Task: estimate the r2SCAN meta-GGA result for GeC3O8 in C2.
Answer: formation energy -1.11 eV per atom

Task: estimate the PET-OMat-S+D3(BJ) (machine-learned potential) result for InGa2Sb3 in C222.
Answer: elastic Debye temperature 217.1 K

Task: estimate the MACE-MPA-0+D3(BJ) (machine-learned potential) result for AlTaO4 in Cmmm.
Answer: energy relative to the Pbcn structure 45.70 meV/atom

Q: What does rVV10 give for alpha-MoCl3 in C2/m (-3.6% biaxial strain in the (001) plane)?
A: The largest spin moment on one atom is 1.165 μB, the energy relative to the unstrained cell is 18.32 meV/atom and the mean in-plane stress, positive in tension is -3.797 GPa.

Q: What does r²SCAN+D3(BJ) give for ZrPtSe4 in P2/m (at 1 GPa)?
A: The volume is 22.7 Å³ per atom.

Q: What does DFT (PBE) give for ScAlN2 in P3m1?
A: The density is 3.300 g/cm³, the mean distance to the nearest neighbour is 1.959 Å, the lattice constant a is 3.331 Å, the lattice constant c is 20.94 Å and the mean distance from the Sc site to its 4 nearest neighbours is 2.068 Å.

Measurements on CuAlSe2 (I-42d) find a volume of 21.54 Å³/atom (diffraction).
Task: estimate the DFT (PBEsol) result for chalcopyrite CuAlSe2.
Answer: volume 21.3 Å³ per atom

Task: estimate the rVV10 result for SnPb3Se2Te2 in Pm.
Answer: volume 33.2 Å³ per atom

Q: What does DFT (PBEsol) give for Y2ScGaAlN5 in Cm (+0.75% uniaxial strain along [100])?
A: The volume is 11.8 Å³ per atom.

In experiments on Sn (β, I41/amd), the bulk modulus is 55.081 GPa (isothermal).
Task: estimate the DFT (PBE) result for hexagonal diamond Sn.
Answer: bulk modulus 34 GPa

Q: What does SevenNet-l3i5 (machine-learned potential) give for WMoN2 in Pmc21 (-1.5% biaxial strain in the (100) plane)?
A: The volume is 10.2 Å³ per atom.

Task: estimate the rVV10 result for β1-PdZn (+0.8% uniaxial strain along [001]).
Answer: density of states within about 0.2 eV of the Fermi level 0.223 states/eV per atom, mean Fermi velocity 11.12 10⁵ m/s, energy relative to the unstrained cell 0.177 meV/atom and uniaxial stress, positive in tension 0.562 GPa